tetragonal NaLaRu2O6 (space group #123); PBEsol; average DOS within approximately ±0.2 eV of the Fermi level 0.679 states/eV per atom; spin polarisation in the vicinity of the Fermi level 7.51 %; max. atomic spin moment m_s 0.217 Bohr magnetons
monoclinic TiNb2TaO8 (space group #6), (010) in-plane biaxial strain of -0.8%; PBEsol; mean atomic volume 11 Å^3/atom
Ga2Al4As3Sb3 (space group Cm), -1.5% biaxial strain in the (100) plane; PBEsol; mean atomic volume 25 Å^3/atom
orthorhombic Pd3Ag3Sn2 (space group #25); PBEsol; average DOS within approximately ±0.2 eV of the Fermi level 0.389 states/eV per atom
L12 Ni3Mn; PBE; average DOS within approximately ±0.2 eV of the Fermi level 1.092 states/eV per atom; average v_F 2.461 10⁵ m/s; spin polarisation in the vicinity of the Fermi level 12.58 %; max. atomic spin moment m_s 3.040 Bohr magnetons [observed: ordered moment 3.18 μB (powder, for Mn, ordered, W = 0.905, neutron diffraction)]
PdNi6Cu2Sn3 (space group P-3m1); PBEsol; lattice parameter a 4.191 angstrom; c 10.31 angstrom; calculated density 9.967 g cm⁻³; average distance from each atom to its closest neighbor 2.520 angstrom; shortest Cu nearest-neighbour distance 2.494 angstrom; largest Cu–ligand distance in the first coordination shell 2.565 angstrom
orthorhombic MnFePdNi5 (space group #38), uniaxial strain ε = -2.4% along [010]; MACE-MPA-0 (machine-learned potential); mean atomic volume 12 Å^3/atom
In6PAs4Sb (space group Pm), -1% biaxial strain in the (001) plane; PBE; mean atomic volume 30 Å^3/atom
B20 cobalt monosilicide (space group #198); r2SCAN; mean atomic volume 11 Å^3/atom
WTiS3Se (space group Cm); PBE+D3(BJ); average distance from the Ti site to its 6 nearest neighbors 2.456 angstrom
ZnV2O4 (space group I41/amd), -1.2% uniaxial strain along [110]; PBE; mean atomic volume 11 Å^3/atom [observed: unstrained ZnV2O4 (Fd-3m): volume 10.62 Å³/atom (diffraction)]
hcp Li (space group P63/mmc), +3.6% shear strain between [11-20] and [1-100]; PET-OMat-S (machine-learned potential) (remark: without LO-TO splitting); highest-frequency Γ mode without LO–TO splitting 322 cm⁻¹
orthorhombic ordered In0.5Ga0.5Se0.25Te0.75 (space group #42), (100) in-plane biaxial strain of +3%; PBE; electron effective mass 0.18 m_e
orthorhombic CoNi2CuAl4 (space group #47); PET-OMat-S (machine-learned potential); lowest zone-center optical phonon frequency (negative if imaginary) 109.5 cm⁻¹
rhombohedral Ge3BiGaTe6 (space group #160), (0001) in-plane biaxial strain of +1.2%; rev-vdW-DF2 (remark: doubtful: the average over energy may be far from the value at the Fermi level itself, and can even change the other way); average DOS within approximately ±0.4 eV of the Fermi level 0.378 states/eV per atom
rhombohedral Ga2O3 (gallium oxide) (space group #148), fixed Al2O3 cell; PBE0@PBE; theoretical E_g (direct) 6.410 eV [observed: unstrained Ga2O3 (β, C2/m): smallest direct gap 4.9 eV (ARPES)]
Mg2AsI (space group R3m); PBE+D3(BJ); mean atomic volume 31 Å^3/atom
monoclinic In5S5Cl (space group #11); HSE06@PBE; theoretical bandgap 1.9 eV
rhombohedral AgCoO2 (silver cobalt oxide) (space group #166); PBEsol; mean atomic volume 10 Å^3/atom
trigonal ordered W0.75Mo0.25S0.5Se1.5 (space group #156); HSE06@PBE; theoretical E_g (direct) 1.306 eV
CuC5N3H4S (space group P21), +0.5% biaxial strain in the (001) plane; PBE+D3(BJ); theoretical E_g (direct) 1.273 eV
Ta3NbC4 (space group C2/m), +1% biaxial strain in the (001) plane; LDA; mean atomic volume 11 Å^3/atom
tetragonal Ba2BiNbO6 (space group #123), fixed Sr2BiNbO6 cell; PBE; average distance from each atom to its closest neighbor 2.246 angstrom; average distance from the Ba site to its 12 nearest neighbors 3.023 angstrom
orthorhombic Ag2S (silver sulfide) (space group #63), (100) in-plane biaxial strain of -1.2%; PBEsol (remark: doubtful); static dielectric constant 16 [observed: unstrained Ag2S (P21/c): static permittivity 10 (300 K)]
rhombohedral ScBN2 (space group #166); r2SCAN+D3(BJ)-ATM (remark: doubtful: the cell is unstable against strain in DFT); elastic stiffness coefficient c11 265.5 GPa; elastic stiffness coefficient c12 378.0 GPa; elastic stiffness coefficient c13 122.4 GPa; elastic stiffness coefficient c33 580.2 GPa; elastic stiffness coefficient c44 -15.47 GPa
trigonal ordered WS0.5Se1.5 (space group #156), (0001) in-plane biaxial strain of -1.2%; rev-vdW-DF2; electron effective mass 0.46 m_e
Li8CoO6 (space group P63cm), +2% uniaxial strain along [0001], other dimensions held; PBE; average distance from each atom to its closest neighbor 1.909 angstrom; shortest O nearest-neighbour distance 1.749 angstrom; largest O–ligand distance in the first coordination shell 2.151 angstrom
rhombohedral Cr2AlVSe6 (space group #146); PBE; magnetization M 0.8 Bohr magnetons per atom
Ga2NP (space group P3m1); r2SCAN; bulk modulus 116 GPa
monoclinic Ge3Sb2S3Te3 (space group #8), (100) in-plane biaxial strain of -0.75%; PBEsol (remark: doubtful: the gap is so narrow that the bands may be crossed or inverted); theoretical bandgap 0.1 eV
tetragonal ordered Cd0.5Mg0.5Se0.5Te0.5 (space group #123), fixed HgMgSeTe cell; PBE; average DOS within approximately ±0.2 eV of the Fermi level 0.140 states/eV per atom; average v_F 5.210 10⁵ m/s
WReS4, 2D sheet; r2SCAN; work function Φ 5.5 eV